First-principles data

## aluminum orthotantalate (#109), +3% biaxial strain in the (001) plane
revPBE results
calculated smallest direct gap: 2.914 eV

## Zr$_3$SrO$_6$ (#155), at 10 GPa
vdW-DF2 results
remark: doubtful: the gap is so narrow that the bands may be crossed or inverted
calculated smallest direct gap: 0.293 eV

## columbium
SevenNet-l3i5 (machine-learned potential) results
elastic constant C11: 228.1 GPa
elastic constant C12: 150.4 GPa
elastic constant C44: -3.32 GPa
experiment: C11 246.5 GPa (bcc, single crystal, 300 K, adiabatic), C12 134.5 GPa (bcc, single crystal, 300 K), C44 28.7 GPa (bcc, single crystal, adiabatic)

## CaCu5-type Cu$_5$La (#191)
vdW-DF2 results
volume: 17.4 Å³ per atom

## B2NP (P-6m2), on the lattice of B2NAs
LDA results
remark: doubtful
elastic constant C44: 23.09 GPa
Poisson's ratio (Hill average): 0.340

## zirconium(IV) silicate (#216)
GGA-PBEsol results
shear modulus (Hill average): 20.33 GPa
Young's modulus (Hill average): 57.39 GPa
elastic constant C11: 125.5 GPa
elastic constant C12: 98.83 GPa
elastic constant C44: 27.00 GPa
experiment: ZrSiO4 (zircon, I41/amd): shear modulus 108.92 GPa (single crystal, 298 K, Hill average from single-crystal elastic constants, ultrasonic pulse), Young's modulus 230 GPa (298 K, approximate)

## Lu$_2$FeLaO$_6$ (#38)
GGA-PBE results
remark: doubtful
electron effective mass: 4.47 electron masses

## CrWO$_6$, 2D slab, on the lattice of WMoO6
GGA-PBEsol results
remark: doubtful
lowest optical phonon at the zone centre (negative if imaginary): -285.9 cm⁻¹

## Mo$_2$Zr$_3$N$_5$ (#166)
PET-MAD-S 1.6 (machine-learned potential) results
volume: 11.3 Å³ per atom

## WBa$_3$Se$_6$ (#225)
GGA-PBE results
volume: 33.4 Å³ per atom

## WC-type molybdenum monophosphide, -1% biaxial strain in the (0001) plane
GGA-PBEsol results
strain normal to the (0001) plane: 0.659 %

## Sn$_4$S$_5$Se$_3$ (#160), -0.8% biaxial strain in the (0001) plane
LDA results
calculated smallest direct gap: 0.333 eV
experiment: unstrained SnS1.25Se0.75 (alloy, P-3m1): optical gap 1.71 eV (300 K, piezoreflectance)

## SrNa$_2$SiS$_4$ (#112)
WC results
remark: doubtful: it includes the strain energy of another functional's geometry
energy relative to the I-42m order: 99.97 meV/atom

## Cd$_2$RbAsTe (#119)
GGA-PBE results
volume: 38.6 Å³ per atom

## Ti$_3$HfSi$_4$ (#31)
LDA results
remark: doubtful: the average over energy may be far from the value at the Fermi level itself, and can even change the other way
density of states within about 0.4 eV of the Fermi level: 0.361 states/eV per atom

## ZnCd$_3$Se$_4$ (#156), -2.25% biaxial strain in the (0001) plane, other dimensions held
PBE+D3(BJ) results
calculated smallest direct gap: 0.703 eV